First-principles data

According to HSE06, Cd3BeS2Se2 in R3m has a calculated band gap Eg of 1.93 eV.
At the HSE06 level, ceria (CeO2) in Fm-3m (+2% biaxial strain in the (001) plane) shows a calculated band gap Eg of 3.30 eV. In the lab, unstrained CeO2 (cubic, Fm-3m) shows a band gap of 3.2 eV.
According to HISS+SOC, trigonal BaPb2N2 in #164 has a calculated band gap Eg of 1.41 eV.
At the HSE06 level, tetragonal SrCu2GeSi in #107 (lattice parameters set to SrAg2GeSi values) shows a calculated band gap Eg of 0.00 eV.
At the HSE06 level, rhombohedral ordered In0.25Ga0.5Al0.25 in #166 shows a calculated band gap Eg of 0.00 eV.
At the PBEsol level, WP2 in Cmc21 (+1% biaxial strain in the (100) plane) shows a calculated band gap Eg of 0.00 eV. Measurements on unstrained WP2 (Cmc21) find a band gap of 0 eV (a metal, no gap).
According to WC, rhombohedral Sr6Ca2N4Se in #160 has a calculated band gap Eg of 0.39 eV.
According to PBEsol, tetragonal CaY2SnO in #123 has a calculated band gap Eg of 0.00 eV.